DFT results

## AlCu2InO4 (space group P-3m1)
PBEsol results
electron effective mass: 0.54 mₑ

## α-NaAlO2 (space group R-3m)
GW (G0W0@PBEsol) results
calculated minimum direct band gap: 7.365 eV

## CdCu2S4Ti (space group I-42m), -1.5% (110) biaxial strain
HSEsol results
calculated minimum direct band gap: 1.860 eV

## Ga2NP (space group P-4m2)
r2SCAN results
calculated minimum direct band gap: 0.928 eV

## SnSb2S2Te2, sheet, +1% biaxial strain in its plane
PET-OMAD-S (machine-learned potential) results
remark: without LO-TO splitting
highest phonon wavenumber at q = 0 (without LO–TO splitting): 231 cm⁻¹

## BaO6SrTi2 (space group I4mm), biaxially strained by +2% in the (100) plane, cell otherwise fixed
optB88-vdW results
calculated minimum direct band gap: 1.785 eV
experimental value: BaO6SrTi2 (alloy, Pm-3m): smallest direct gap = 3.96 eV (film, optical transmittance)

## Ba2ISb (space group P3m1)
PBE results
V/N: 53.3 Å^3/atom

## La2PtAlGe2 (space group Imm2)
PET-OMAD-S (machine-learned potential) results
bulk modulus K: 80 GPa